{"formula": "LaSF", "sg": "P-6m2", "case": "Se substituting for F, 1 in 18", "observed": "undoped LaSF (P4/nmm): band gap = 2.8 eV (optical absorption edge)", "xc": "MS1", "calculated largest gap near EF [eV]": 1.229, "calculated energy of the lowest unoccupied state relative to the highest occupied state [eV]": 0.000}
{"formula": "RbFeSe2", "sg": "No. 15", "xc": "SCAN+rVV10", "calculated largest gap near EF [eV]": 1.082, "calculated energy of the lowest unoccupied state relative to the highest occupied state [eV]": 1.082}
{"formula": "Al3PAs2", "sg": "No. 119", "xc": "r2SCAN+D3(BJ)", "calculated largest gap near EF [eV]": 1.773, "calculated energy of the lowest unoccupied state relative to the highest occupied state [eV]": 1.773}
{"formula": "RbAgC2", "sg": "P4/mmm", "case": "As substituting for C, 1 in 16", "xc": "DD-RSH-CAM", "remark": "doubtful", "calculated largest gap near EF [eV]": 2.301}